Calculated properties

DD-RSH-CAM gives Rb3CuI2 in Immm (+0.5% biaxial strain in the (001) plane) a calculated band gap of 3.68 eV.
v2-sregTM gives trigonal SnSeTe in P3m1, No. 156 a calculated band gap of 0.00 eV.
HSE predicts that monoclinic ordered Al$_{0.4}$In$_{0.2}$Ga$_{0.4}$As in Cm, No. 8 (+2.4% biaxial strain in the (010) plane, other dimensions held) has a calculated band gap of 1.08 eV.
HISS gives MgZn3S2Se2 in R-3m a calculated band gap of 0.77 eV.
HSE predicts that Ba2AuSb in Fm-3m has a calculated band gap of 0.98 eV.
r²SCAN gives zincblende ZnSe (at 1 GPa) a calculated band gap of 1.93 eV. In experiments on ZnSe (cubic, F-43m) at ambient pressure, the band gap is 2.6 eV.
HSE12s predicts that trigonal Nb$_{2}$W$_{3}$Ta$_{4}$ in P-3m1, No. 164 (on the lattice of Nb2W3Mo4) has a calculated band gap of 0.00 eV.
PBEsol+SOC predicts that MnGa2Se4 in I-42m has a calculated band gap of 0.58 eV. Experiment gives MnGa2Se4 (defective chalcopyrite, I-4) a band gap of 2.67 eV (single crystal, 0 K, temperature-dependent optical absorption).
HSE gives cubic TiNb$_{2}$ in Fd-3m, No. 227 a calculated band gap of 0.00 eV.
HSE predicts that trigonal AlB$_{5}$N$_{6}$ in P3m1, No. 156 (+2.25% biaxial strain in the (0001) plane) has a calculated band gap of 5.28 eV.
r²SCAN gives tetragonal ordered CdSn$_{0.5}$Ge$_{0.5}$P$_{2}$ in I-4, No. 82 (+3.6% biaxial strain in the (100) plane) a calculated band gap of 0.66 eV.
GFN1-xTB (tight binding) predicts that trigonal Si$_{2}$CGe in P3m1, No. 156 (+2.4% biaxial strain in the (0001) plane, other dimensions held) has a calculated band gap of 0.00 eV.
WC gives rhombohedral RbScTe$_{2}$ in R-3m, No. 166 (-1% uniaxial strain along [1-100]) a calculated band gap of 0.90 eV.
WC gives orthorhombic PtSiGe in Pmn2$_{1}$, No. 31 a calculated band gap of 0.00 eV.
HISS predicts that VCrIr3Mn3 in P-6m2 (-1% uniaxial strain along [11-20]) has a calculated band gap of 0.00 eV.
rVV10 predicts that trigonal Se (+0.75% uniaxial strain along [1-100]) (remark: doubtful: it relaxed to a cell whose proportions differ from the given one's by over 8%) has a calculated band gap of 0.58 eV. In the lab, unstrained Se (hexagonal selenium, P3121) shows a band gap of 1.8 eV (quoted experimental value).
r²SCAN gives trigonal Be$_{3}$Hg$_{3}$S$_{4}$Se$_{2}$ in P3m1, No. 156 a calculated band gap of 0.00 eV.
DD-RSH-CAM gives monoclinic Ag$_{2}$PbI$_{4}$ in C2/m, No. 12 a calculated band gap of 3.68 eV.
optB86b-vdW gives tetragonal InGa$_{2}$ in I4/mmm, No. 139 a calculated band gap of 0.00 eV.
HISS+SOC predicts that trigonal ordered Cd$_{0.25}$Zn$_{0.75}$Te in P3m1, No. 156 has a calculated band gap of 1.86 eV.
rev-vdW-DF2 gives trigonal Ga$_{5}$AlPAs$_{5}$ in P3m1, No. 156 a calculated band gap of 0.59 eV.
B1WC gives cubic TiRhAs in F-43m, No. 216 (+2% uniaxial strain along [111], other dimensions held) a calculated band gap of 1.71 eV.
HSE12s gives rhombohedral ordered Ga$_{0.2}$Al$_{0.8}$N in R3m, No. 160 (at 8 GPa) a calculated band gap of 4.23 eV.
BLYP gives trigonal ordered MgSe$_{0.5}$Te$_{0.5}$ in P3m1, No. 156 (at 3 GPa) a calculated band gap of 2.02 eV.
optB88-vdW gives orthorhombic Nb$_{3}$CuAu$_{2}$Zn$_{6}$ in Cmmm, No. 65 (-3.6% uniaxial strain along [010]) a calculated band gap of 0.00 eV.
SOGGA gives In4As3Bi in Amm2 a calculated band gap of 0.00 eV.
vdW-DF3-opt1 gives tetragonal Y$_{5}$Zn in P4/mmm, No. 123 a calculated band gap of 0.00 eV.
HSE predicts that BeAg2TiS4 in I-42m has a calculated band gap of 1.97 eV.
HSE predicts that tetragonal AcCuOTe in P4/nmm, No. 129 has a calculated band gap of 2.23 eV.
r2SCAN50 gives trigonal Sn$_{2}$GeSSe$_{5}$ in P3m1, No. 156 (+3.6% shear strain between [11-20] and [1-100]) a calculated band gap of 2.48 eV.
BEEF-vdW gives cubic Sr$_{2}$ScNbO$_{6}$ in Fm-3m, No. 225 (on the lattice of Ba2ScNbO6) a calculated band gap of 2.70 eV.
rev-vdW-DF2 predicts that rhombohedral GaNH$_{2}$ in R3m, No. 160 has a calculated band gap of 3.29 eV.